{"compound": "CaSc2O4", "space_group": "Pnma", "lab value": "volume = 12.20 Å³/atom (diffraction)", "method": "rigid-ion Morse (force field)", "volume [Å^3/atom]": 12}
{"compound": "WC-type tungsten mononitride", "system": "+1.5% uniaxial strain parallel to [0001]", "lab value": "unstrained WN (P-6m2): volume = 10.23 Å³/atom (diffraction)", "method": "DFT (LDA)", "volume [Å^3/atom]": 10}